[DFT (r2SCAN)] Al₅IrLaNi [Imm2]: calculated energy gap = 0.00 eV
[r2SCAN+rVV10] Bi₂O₅Te [Cm]: calculated energy gap = 2.28 eV [experiment: Bi2O5Te (Aem2): band gap = 3.21 eV]